First-principles data

Within DFT-LDA, BiAlPAs (P3m1) (keeping the InAlPAs lattice) is found to have a calculated band gap E_g of 0.00 eV.

anatase TiO2 (I41/amd) (biaxially strained by +1.5% in the (100) plane) was studied in mBJ, where its calculated band gap E_g equals 3.22 eV. In experiments on unstrained TiO2 (anatase, I41/amd), the band gap is 3.2 eV.

Within DFT (r2SCAN), Co4Mn3Al (Im-3m) is found to have a calculated band gap E_g of 0.00 eV.

A freestanding sheet of WMoS4 (+1.5% in-plane biaxial strain) was studied in rev-vdW-DF2, where its calculated band gap E_g equals 1.48 eV.

Within HSE06@PBE, LuAgS2 (I41/amd) (biaxially strained by +1.6% in the (100) plane) is found to have a calculated band gap E_g of 2.04 eV.

InGaAl4N6 (Cm) (-0.8% biaxial strain in the (100) plane) was studied in vdW-DF-cx, where its calculated band gap E_g equals 2.59 eV.

SnSi2Ge3 (I-4m2) (under +3.6% shear between [100] and [001]) was studied in hybrid DFT (HSE06), where its calculated band gap E_g equals 0.50 eV.

rock-salt CaSe (Fm-3m) was studied in PBE0@PBE, where its calculated band gap E_g equals 3.77 eV. In experiments on it, the band gap is 3.85 eV (NaCl type, single crystal, 2 K, indirect, X conduction band to Gamma valence band).

Within DFT (PBEsol), KBiHf2O6 (Fm-3m) is found to have a calculated band gap E_g of 0.96 eV.

Within DFT (PBE), Cr2WMoN4 (P3m1) (biaxially strained by -2.4% in the (0001) plane) (remark: doubtful) is found to have a calculated band gap E_g of 0.00 eV.

Within DFT (PBEsol), Pb2SeTe (P2/m) (P2/m site ordering) is found to have a calculated band gap E_g of 0.39 eV. In experiments on PbSe0.5Te0.5 (alloy, Fm-3m), the band gap is 0.3 eV (300 K, optical gap).

Within DFT (r2SCAN), H2HgGeO4 (Pmc21) is found to have a calculated band gap E_g of 0.82 eV.

NaInTe2 (I4/mcm) was studied in HSE06+D3(BJ), where its calculated band gap E_g equals 1.35 eV.

Within DFT (r2SCAN), GaVS4 (Cmmm) is found to have a calculated band gap E_g of 0.00 eV.

Within GW (G0W0 from LDA), cubic perovskite KTaO3 (biaxially strained by -2.4% in the (001) plane) is found to have a calculated band gap E_g of 3.68 eV. In the lab, unstrained KTaO3 (Pm-3m) shows a band gap of 3.6 eV (powder, diffuse reflectance absorption spectroscopy).

InAlN2 (P3m1) was studied in hybrid DFT (HSE06), where its calculated band gap E_g equals 1.73 eV. Measurements on Al0.5In0.5N (alloy, wurtzite, P63mc) find an optical gap of 2.56 eV (film, sputtered on sapphire, degenerate n-type 10^20-10^21 cm-3, Burstein-Moss shifted).

NbNO (I41md) was studied in GW (G0W0 from PBE), where its calculated band gap E_g equals 1.78 eV. Experimentally, NbNO (P21/c) has a band gap of 2.1 eV (film).

Pb3S2Se (I4/mmm) (biaxially strained by +1% in the (001) plane) was studied in GLLB-SC, where its calculated band gap E_g equals 0.93 eV.

Sc2InAlO6 (P-6m2) (at 16 gigapascals) was studied in DFT (r2SCAN), where its calculated band gap E_g equals 3.66 eV.

Within DFT (PBEsol), a sheet of ZnHgBr4 is found to have a calculated band gap E_g of 2.09 eV.

Within DFT (PBE), CrFeB8 (P2/m) is found to have a calculated band gap E_g of 0.00 eV.

AlBN2 (P-3m1) (at 0.5 gigapascals) was studied in PBE0@PBE, where its calculated band gap E_g equals 4.15 eV.

Within GW (G0W0 from PBEsol), TiSi2GeO8 (P-1) is found to have a calculated band gap E_g of 3.94 eV.

Within HSE06@PBE, a freestanding sheet of HfNBr is found to have a calculated band gap E_g of 3.13 eV.